HfSnS4 (Imma), (110) surface, 7.8 Å film | r2SCAN meta-GGA | ionization potential: 6.42 eV
orthorhombic ordered GeS₀.₅Se₀.₅ (Pmc2₁), freestanding sheet, 3 ML | rVV10 (remark: doubtful) | ionization potential: 4.68 eV; vs experimental value: GeS0.5Se0.5 (alloy, Pnma): ionisation energy = 5.6 eV (XPS)
monoclinic Sn₃S₅Se (Cm), freestanding sheet, 2 ML | DFT-LDA (remark: doubtful) | ionization potential: 6.27 eV
monoclinic ordered MoTe₁.₅S₀.₅ (Cm), freestanding sheet, 2 ML | rev-vdW-DF2 (remark: doubtful) | ionization potential: 4.55 eV